First-principles data

Mg4SbPN6 (space group Cm) | optPBE-vdW | electron effective mass: 0.33 m_e
Ti2AuC MAX phase | PBEsol | resistivity at 300 K: 47.5 μΩ cm
tetragonal rubidium tetrafluorozincate (space group I4/mmm), keeping the Rb2CdF4 lattice | HSE06 (remark: doubtful: two programs disagree under PBEsol) | lowest optical phonon at the zone centre (negative if imaginary): -55.62 cm⁻¹
cubic ScHgZnAl (space group F-43m) | PBEsol+SOC | formation energy: -0.32 eV/atom
double perovskite tricalcium tungstate, (100) biaxial strain, ε∥ = +2.4%, ε⊥ = 0 | HSE06 | calculated band gap: 4.68 eV [measured: unstrained Ca3WO6 (P21/c): band gap 3.6 eV (powder, diffuse reflectance)]
tetragonal MgPt2In (space group P4/mmm) | PET-MAD-S 1.6 (machine-learned potential) | lowest optical phonon at the zone centre (negative if imaginary): 83.03 cm⁻¹
hexagonal CdHOBr (space group P63mc) | HSE06 (remark: without LO-TO splitting) | highest zone-center phonon: 3782 cm-1
rhombohedral KMg4Sb3 (space group R-3m) | PBEsol (remark: doubtful) | static dielectric constant: 14.6
orthorhombic Ta3Al5 (space group Fmm2) | SCAN | volume: 16.4 Å³/atom
tetragonal SnNb2GaSb2 (space group P-4m2) | r²SCAN | density: 8.376 g/cm³ | mean distance to the nearest neighbour: 2.830 Å | lattice constant a: 3.808 Å | lattice constant c: 8.445 Å | mean distance from the Sn site to its 8 nearest neighbours: 2.793 Å
tetragonal BaPtSi3 (space group I4mm) | optB88-vdW (remark: without LO-TO splitting) | highest zone-center phonon: 316 cm-1
tetragonal InAl3Sb4 (space group I4/mmm) | PBEsol | volume: 24.3 Å³/atom
cubic LiScAuAl (space group F-43m), keeping the LiScAuGa lattice | r²SCANh | calculated smallest direct gap: 1.682 eV
Cd2HgZn3Te6 (space group P3m1) | r²SCAN | formation energy: -0.48 eV/atom
tetragonal Sc4Nb4SnGe3 (space group I4mm) | r²SCAN | formation energy: -0.65 eV/atom
MgIrCuGa (space group F-43m) | r²SCAN | density: 10.36 g/cm³ | mean distance to the nearest neighbour: 2.631 Å | lattice constant a: 6.075 Å | mean distance from the Ir site to its 8 nearest neighbours: 2.631 Å